Simulation summary

Task: estimate the SevenNet-l3i5 (machine-learned potential) result for AuCsO [I4/mmm].
Answer: volume 28.5 Å^3/atom
Experiment gives AuCsO (I4/mmm) a volume of 26.54 Å³/atom (diffraction).

Q: What does r²SCAN give for LaNiSi [I41md]?
A: The volume is 20.4 Å^3/atom.

Q: What does rigid-ion Morse (force field) give for MgZnSnSiO6 [R3]?
A: The volume is 10.2 Å^3/atom.

Q: What does CHGNet 0.3.0 (machine-learned potential) give for rock-salt PbSe [Fm-3m]?
A: The volume is 30.0 Å^3/atom.
In experiments on it, the volume is 28.67 Å³/atom (298 K, diffraction).

Task: estimate the r²SCAN result for B2 muriate of potash [Pm3̄m].
Answer: volume 26.8 Å^3/atom
Experiment gives KCl (Fm-3m) a volume of 31.15 Å³/atom (diffraction).

Q: What does PET-OMAD-S (machine-learned potential) give for Al₃BGa₂Sb₆ [Cm]?
A: The volume is 26.7 Å^3/atom.

Q: What does r²SCAN give for HfO₆Pb₂Ti [P4mm]?
A: The volume is 13.5 Å^3/atom.

Q: What does PBE give for IrCo4 [C2/m]?
A: The volume is 11.8 Å^3/atom.

Task: estimate the vdW-DF result for CdF₄Sr [P4/mmm].
Answer: volume 16.0 Å^3/atom

Q: What does SevenNet-l3i5 (machine-learned potential) give for ordered Hg₀.₅Zn₀.₅Se [P3m1]?
A: The volume is 27.1 Å^3/atom.

Q: What does PBE give for rock salt titanium(III) nitride [Fm3̄m]?
A: The volume is 9.6 Å^3/atom.
In experiments on it, the volume is 9.51 Å³/atom (diffraction).

Task: estimate the r²SCAN+D3(BJ)-ATM result for rutile hafnium(IV) oxide.
Answer: volume 12.5 Å^3/atom
Experiment gives HfO2 (P21/c) a volume of 11.53 Å³/atom (diffraction).

Q: What does PET-OMAD-S (machine-learned potential) give for Ga2Te3 [Cc]?
A: The volume is 30.5 Å^3/atom.

Q: What does PBE give for Ga₄SSeTe₆Tl₄ [Amm2]?
A: The volume is 31.0 Å^3/atom.

Task: estimate the SevenNet-0 (machine-learned potential) result for Hf₂LaNaO₆ [Imm2].
Answer: volume 13.5 Å^3/atom

Task: estimate the MACE-MPA-0 (machine-learned potential) result for D022 titanium trialuminide [I4/mmm].
Answer: volume 15.6 Å^3/atom